Simulation summary

1. strontium magnesium sulfide (SrMg4S5) (C2/m): r2SCAN cell length a 12.60 angstrom, b-axis length 3.794 angstrom, c 9.410 angstrom, density ρ 2.923 g/cm^3, ⟨dNN⟩ 2.590 angstrom, angle β between the conventional lattice vectors a and c 119.3 degrees
2. Y-Zr-Ag compound Y2ZrAg3 (P-3m1), on the lattice of Y2ZrRh3: PBEsol density of electronic states g(E) within roughly 0.2 eV on either side of the Fermi level 1.010 states/eV per atom, direction-averaged ωp 4.874 eV, intraband plasma frequency ωp (E ∥ ab) 4.931 eV, intraband plasma energy for polarisation parallel to the c axis 4.759 eV, ρ × λ (directional average) 8.722 10⁻¹⁶ Ω m², resistivity–mean free path product in the basal plane 8.667 10⁻¹⁶ Ω m²
3. V-Cu compound V3Cu2 (I4/mmm): PBEsol+DMFT largest long-lived d-shell local moment in the paramagnetic state 0.252 μ_B, instantaneous d-shell moment (maximum over sites) 1.951 μ_B, quasiparticle mass enhancement 1/Z 1.281
4. GaAl3P2As2 (Amm2): PET-OMAD-S (machine-learned potential) volume 21.6 Å³/atom
5. GaInNAs (R3m), -3% biaxial strain in the (0001) plane, other dimensions held: TPSSh calculated smallest direct gap 0.660 eV
6. post-perovskite MgGeO3 (Cmcm), +2% biaxial strain in the (010) plane, other dimensions held: DD-RSH-CAM calculated band gap 5.91 eV [expt.: unstrained MgGeO3 (Pbca): optical gap 5.68 eV (polycrystal, 295 K, diffuse reflectance)]
7. indium gallium nitride (In5GaN6) (P2/m): MACE-MPA-0 (machine-learned potential) bulk modulus K 175 GPa
8. SnCs2Cl3I (I4mm): PET-MAD-S 1.6 (machine-learned potential) formation energy per atom -1.74 eV atom⁻¹
9. TiVCSi (P-3m1): optB88-vdW density of electronic states g(E) within roughly 0.2 eV on either side of the Fermi level 0.451 states/eV per atom
10. cubic Pt3Al: HISS (remark: without LO-TO splitting) ω_max(Γ) 224 1/cm
11. lanthanum ruthenium bismuth oxide (LaRuBiO6) (P312): r²SCAN+rVV10 (remark: doubtful) conduction-band effective mass 3.64 m₀
12. VCu3S3Te (R3m): r2SCAN lowest zone-centre optic mode frequency (negative when imaginary) 82.90 1/cm
13. In3PAsBi (Imm2): optB88-vdW volume 32.1 Å³/atom
14. strontium tantalum vanadium oxide (Sr3TaVO8) (R3m): PBEsol (remark: doubtful) conduction-band effective mass 4.87 m₀
15. Sn5Ge2Si3 (Imm2), -2.4% biaxial strain in the (100) plane: WC density of electronic states g(E) within roughly 0.2 eV on either side of the Fermi level 0.121 states/eV per atom
16. HfSeTe (F-43m): PBEsol volume 27.5 Å³/atom
17. AgSrSCl (P4/nmm): PBEsol calculated smallest direct gap 1.239 eV
18. Ni-Sn-Pb compound Ni3Sn2Pb (R32): PET-OMat-S (machine-learned potential) (remark: without LO-TO splitting) ω_max(Γ) 237 1/cm
19. Zr-V-Al compound Zr2VAl3 (R-3m), -1.2% uniaxial strain along [0001]: HSE06 (remark: doubtful) lowest zone-centre optic mode frequency (negative when imaginary) 136.9 1/cm
20. LiNa3Cl2I2 (C2): r²SCAN+D3(BJ) (remark: doubtful) hole eff. mass (directional harmonic avg.) 5.013 m₀
21. dreyerite (VBiO4), -0.8% biaxial strain in the (001) plane: r2SCAN (remark: without LO-TO splitting) ω_max(Γ) 884 1/cm [expt.: unstrained VBiO4 (I41/amd): highest zone-centre phonon 858 cm⁻¹ (Raman)]
22. cesium lanthanum scandium sulfide (Cs3LaSc2S6) (Cm): r2SCAN highest Gamma-point phonon wavenumber of the calculated cell 289.0 1/cm, energy relative to the composition-weighted average of CsScS2 and CsLaS2 in their R3m forms 20.66 meV atom⁻¹
23. calcium tin arsenide (CaSn2As) (P4/mmm): PBEsol+D3(BJ) density of electronic states g(E) within roughly 0.2 eV on either side of the Fermi level 0.497 states/eV per atom
24. indium gallium nitride (InGa4N5) (I-4): HISS+SOC calculated band gap 3.13 eV [expt.: InGa4N5 (alloy, P63mc): band gap 2.58 eV (film, 51 nm, band-edge photoluminescence peak)]